DFT results

## L10 NiFe (space group P4/mmm)
r2SCAN meta-GGA results
elastic constant C12: 71.28 GPa
elastic constant C13: 155.9 GPa
elastic constant C33: 298.4 GPa
elastic constant C44: 117.8 GPa
maximum local spin moment: 2.898 μB
isotropic Poisson ratio (VRH): 0.316
experiment: Fe0.5Ni0.5 (alloy, Fm-3m): ordered moment 2.6 μB (for Fe, neutron diffraction and magnetometry)

## FeCoPdNi (space group Pmmm, #47)
GGA-PBE results
magnetic moment per atom: 1.42 Bohr magnetons per atom
experiment: Fe0.25Co0.25Ni0.25Pd0.25 (alloy, Fm-3m): saturation moment per atom 1.478 μB (magnetization isotherm at 50 K)

## ZnHgSeTe (space group P3m1, #156)
GGA-PBE results
remark: doubtful
G_Hill: 14.46 GPa
Young's modulus (Voigt–Reuss–Hill average): 38.78 GPa
elastic constant C11: 56.15 GPa
elastic constant C12: 33.76 GPa
elastic constant C13: 26.96 GPa
elastic constant C33: 81.91 GPa

## ZnCd5Te6 (space group P31m, #157)
PBEsol+D3 results
calculated band-gap energy: 0.64 eV

## MnSnS3 (space group R3m, #160)
r2SCAN+rVV10 results
magnetic moment per atom: 0.62 Bohr magnetons per atom

## Ru3SnC (space group Pm-3m)
r2SCAN meta-GGA results
DOS near E_F (about ±0.2 eV): 0.280 states/eV per atom

## ordered MoS1.25Se0.75 (space group P3m1, #156), +2% biaxial strain in the (0001) plane
r2SCAN+D3(BJ) results
average volume per atom: 19.4 Å^3/atom

## HfPtS4 (space group P2/m, #10), +3% uniaxial strain along [100], other dimensions held
PBE+D3(BJ) results
average nearest-neighbor distance: 2.444 Å
shortest Pt–X distance (X in the first shell): 2.418 Å
maximum distance from Pt to its first-shell neighbors: 2.439 Å

## Ge2Sb2Se5 (space group Cm, #8)
r2SCAN meta-GGA results
E_form: -0.19 eV/atom

## GeSc2Se2Te2 (space group Imm2, #44)
GGA-PBE results
average volume per atom: 26.7 Å^3/atom

## ZnIn2Te4 (space group I-4, #82), +1.6% biaxial strain in the (001) plane
PET-MAD-S 1.6 (machine-learned potential) results
strain energy per atom: 2.217 meV/atom
direction-averaged in-plane stress σ_ip (positive for tension): 0.633 GPa

## Sn3GeSi2N8 (space group Pm, #6)
GGA-PBE results
CBM effective mass: 0.24 m_e

## Fe7Co (space group Immm, #71), +0.5% biaxial strain in the (001) plane
GGA-PBEsol results
magnetic moment per atom: 2.21 Bohr magnetons per atom

## PbCdSe2 (space group Cm)
DFT-LDA results
E_form: -0.55 eV/atom

## AuHO2, freestanding sheet, -1.5% uniaxial strain along a shortest lattice vector
DFT-LDA results
remark: doubtful
ionisation energy: 6.21 eV

## CoRu3Ni2Si3 (space group I-4m2, #119)
SevenNet-l3i5 (machine-learned potential) results
elastic constant C11: 261.8 GPa
elastic constant C12: 290.9 GPa
elastic constant C13: 255.8 GPa
elastic constant C33: 264.5 GPa
elastic constant C44: 20.80 GPa

## ZrNBr, freestanding sheet
GGA-PBEsol results
average nearest-neighbor distance: 2.376 Å
thickness between the outermost atoms: 6.505 Å
a: 3.616 Å
mean bond length between the Br site and its 6 nearest neighbours: 3.020 Å

## Pb7S4Se3 (space group R-3m, #166), +0.75% uniaxial strain along [0001]
PET-OMat-S (machine-learned potential) results
average volume per atom: 28.4 Å^3/atom

## 1T-VS2 (space group P-3m1, #164), on the lattice of TiS2
r2SCAN+rVV10 results
DOS near E_F (about ±0.2 eV): 0.424 states/eV per atom
⟨v_F⟩: 1.284 10⁵ m/s
spin polarization near the Fermi level: 95.92 %
maximum local spin moment: 1.253 μB

## ordered Sc0.8Al0.2N (space group Immm, #71), +3% biaxial strain in the (001) plane
r2SCAN meta-GGA results
maximum distance from Al to its first-shell neighbors: 2.297 Å
(001) out-of-plane strain: -1.135 %

## CoAl4 (space group Ccce, #68)
r2SCAN meta-GGA results
DOS near E_F (about ±0.2 eV): 0.629 states/eV per atom

## Cs2CdPbBr6 (space group Fm-3m, #225)
GGA-PBE results
hole effective mass (harmonic mean over directions): 0.529 m_e

## Sr2FeVO6 (space group I4/m, #87)
PBE+U results
magnetic moment per atom: 0.00 Bohr magnetons per atom

## wurtzite CdTe (space group P63mc)
GGA-PBE results
average volume per atom: 36.3 Å^3/atom
experiment: CdTe (F-43m): volume 34.01 Å³/atom (diffraction)